| formula | symmetry | system | observed | theory | remark | result |
|---|---|---|---|---|---|---|
| tetragonal Pd3Bi2AlBr2 | I-4m2, #119 | lattice parameters set to Pd3Bi2AlI2 values | - | PBE+D3(BJ) | - | mean distance to the nearest neighbour 2.797 Å; mean distance from the Br site to its 2 nearest neighbours 2.941 Å |
| tetragonal EuPt2Se3 | P41212, #92 | - | - | PBE+U | - | magnetic moment 1.2 μB per atom |
| orthorhombic Pb2ZrTiO6 | Pmm2, #25 | - | - | r²SCAN | without LO-TO splitting | highest zone-center phonon 729 cm⁻¹ |
| zinc-blende GaSb | F-43m, #216 | - | highest zone-centre phonon = 226 cm⁻¹ (by Raman scattering, on a bulk sample) | r2SCAN+rVV10 | without LO-TO splitting | highest zone-center phonon 224 cm⁻¹ |
| cubic GeCr2O4 | Fd-3m, #227 | - | - | r²SCAN | not the ground state | largest spin moment on one atom 2.501 μB |
| hexagonal LiMgPt4 | P-6, #174 | biaxial ε∥ = +2.4%, (0001) plane | - | PW91 | - | volume 16 Å³ per atom |
| rhombohedral AlB3N4 | R3m, #160 | pressure: 1 GPa | - | rVV10 | - | change in volume -3.051 % |
| double perovskite Cs2AgInBr6 | Fm-3m | - | a = 11 Å (cubic double perovskite, powder, XRD) | GGA-PBE | - | lattice constant a 11.21 Å; density 4.562 g/cm³; mean distance to the nearest neighbour 2.996 Å |
| tetragonal VCo3 | I4/mmm, #139 | - | - | GGA-PBEsol | - | density 8.944 g/cm³; mean distance to the nearest neighbour 2.456 Å; lattice constant a 3.473 Å; lattice constant c 7.010 Å; mean distance from the Co site to its 12 nearest neighbours 2.463 Å |
| monoclinic ZrTi3O8 | C2/m, #12 | - | - | GFN1-xTB (tight binding) | - | volume 10 Å³ per atom |
| tetragonal ZrWTe8 | P422, #89 | biaxial ε∥ = +3.6%, (001) plane | - | PET-MAD-S 1.6 (machine-learned potential) | - | energy relative to the unstrained cell 17.80 meV/atom; mean in-plane stress, positive in tension 2.087 GPa |
| TiTa2W3 | P2/m | - | - | optB88-vdW | - | density of states within about 0.2 eV of the Fermi level 1.002 states/eV per atom |
| orthorhombic AgBiPCl | Pmn21, #31 | - | - | PET-MAD-S 1.6 (machine-learned potential) | doubtful: it relaxed to a cell whose proportions differ from the given one's by over 8% | volume 25 Å³ per atom |
| YSc | P-6m2 | +2.4% biaxial strain in the (0001) plane | - | GGA-PBEsol | - | density of states within about 0.2 eV of the Fermi level 1.916 states/eV per atom; mean Fermi velocity 2.509 10⁵ m/s; energy relative to the unstrained cell 9.125 meV/atom; mean in-plane stress, positive in tension 2.339 GPa |
| B2 MgAg | Pm-3m, #221 | +3% [110] uniaxial strain | unstrained MgAg (Pm-3m): volume = 17.64 Å³/atom (diffraction) | r²SCAN | - | volume 18 Å³ per atom |
| rhombohedral InGaO3 | R32, #155 | - | InGaO3 (β-Ga2O3 type, C2/m): band gap = 3.3 eV (approximate) | GGA-PBE | - | calculated band gap 1.7 eV |